Computed values

With HISS+SOC, we obtain for tetragonal Hf3RuIn2 [#123] a calculated band gap of 0.00 eV. Calculations on trigonal Rb3HCl2 [#164] with HSE yield a calculated band gap of 4.29 eV. With r2SCAN+D4, we obtain for trigonal Te4As3PI4 [#156] ([1-100] axis strained uniaxially by +0.8%) a calculated band gap of 1.08 eV. With r2SCANh, we obtain for tetragonal ordered Cd0.25Zn0.75O [#115] a calculated band gap of 1.49 eV. Experiment gives Cd0.25Zn0.75O (alloy, P63mc) a band gap of 2.46 eV (film, near-band-edge luminescence). Calculations on monoclinic ScYAl2N4 [#10] with AK13 yield a calculated band gap of 1.32 eV. Calculations on CsIF2 [P63/mmc] with HSE yield a calculated band gap of 3.88 eV. Calculations on TaNbMo6 [P4/mmm] with HSE yield a calculated band gap of 0.00 eV. Calculations on trigonal SrErAu2Ga2 [#164] with HSE yield a calculated band gap of 0.00 eV. With r2SCAN-L, we obtain for monoclinic ordered Hf0.5Ti0.5SeTe [#10] ([010] axis strained uniaxially by -2%) a calculated band gap of 0.00 eV. Calculations on D019 Ti3In [#194] with HSE03 yield a calculated band gap of 0.00 eV. Calculations on trigonal Fe7Al2 [#164] (biaxial ε∥ = +2.4%, (0001) plane) with GGA-PBEsol yield a calculated band gap of 0.00 eV. Calculations on tetragonal Ba3In2O6 [#139] (uniaxially strained by +2% along [110], zero transverse strain) with HSE yield a calculated band gap of 2.02 eV. Experimentally, unstrained Ba3In2O6 (tetragonal, I4/mmm) has a band gap of 2.8 eV (powder). With DFT-LDA, we obtain for trigonal ordered Sr0.5Ca0.5ZnSn [#156] a calculated band gap of 0.00 eV. With rSCAN, we obtain for tetragonal Ba3Ga2O6 [#139] a calculated band gap of 1.34 eV. With HSE, we obtain for orthorhombic BaIrRh [#74] a calculated band gap of 0.00 eV. Calculations on tetragonal ordered Sn0.5Si0.5O2 [#82] (uniaxially strained by -3.6% along [100], zero transverse strain) with SCAN yield a calculated band gap of 3.92 eV.